Experimentally, unstrained InSe (P-6m2) has a band gap of 1.31 eV (4 K, near-band-edge photoluminescence peak). Calculations on epsilon-indium monoselenide (+3.6% uniaxial strain parallel to [11-20]) with HSE06+D3 yield a calculated band gap of 0.9 eV.
In the lab, Ta2O5 (phase not stated) shows a band gap of 4.0 eV (n-type). With evGW0@r2SCAN, we obtain for B-tantalum(V) oxide in No. 15 a calculated band gap of 4.9 eV.
Calculations on In3Y4BN8 in No. 156 (in the unit cell of Ga3Y4BN8) with HSE06 yield a calculated band gap of 1.4 eV.
With GW (G0W0 from HSE06), we obtain for ordered Cd0.5Mg0.5Se0.5Te0.5 in No. 160 a calculated band gap of 2.3 eV.
Calculations on BaZn2Si in R3m with HSEsol yield a calculated band gap of 0.0 eV.
Calculations on PtNb2Se6 in No. 12 with GFN1-xTB (tight binding) yield a calculated band gap of 0.0 eV.
Calculations on AgCdAlTe3 in No. 8 (+1.6% equibiaxial strain in (001), other strain components zero) with r2SCAN yield a calculated band gap of 0.8 eV.
In the lab, ZnV2O6 (C2) shows an optical gap of 2.09 eV (from a Tauc plot for an indirect gap, at an unstated temperature, by diffuse reflectance, on a powder). With DD-r2SCANH, we obtain for zinc metavanadate (ZnV2O6) in No. 5 (under uniaxial strain of -3% in the [100] direction, other dimensions fixed) a calculated band gap of 4.8 eV.
With BEEF-vdW, we obtain for Hg4Zn3Se2Te5 in R3m (+1.5% shear strain between [1-100] and [0001]) a calculated band gap of 0.0 eV.
Calculations on α-TiAu with r2SCAN-L yield a calculated band gap of 0.0 eV.
With PBEsol, we obtain for NaBa3Ta2O9 in P-3m1 (+1.8% shear strain between [1-100] and [11-20]) a calculated band gap of 0.0 eV.
With evGW@r2SCAN, we obtain for C4H8N2O2Se in No. 2 a calculated band gap of 5.8 eV.
With HISS, we obtain for ordered La3MnIn0.5Ga0.5S7 in No. 143 (NSP calculation) a calculated band gap of 2.0 eV.
With HSE06+D3(BJ), we obtain for ordered W0.25Mo0.75STe in No. 187 (sheared by +0.75% between the [11-20] and [1-100] axes) a calculated band gap of 0.0 eV.
In the lab, unstrained ZnTe (F-43m) shows a band gap of 2.26 eV. With GW (G0W0 from r2SCAN), we obtain for zinc telluride (ZnTe) in No. 181 (-3.6% biaxial strain parallel to (11-20)) a calculated band gap of 1.3 eV.
Calculations on DyRu2BP in No. 63 (-1.5% biaxial strain parallel to (001)) with PBEsol+DMFT (remark: 4f levels left out) yield a calculated band gap of 0.0 eV.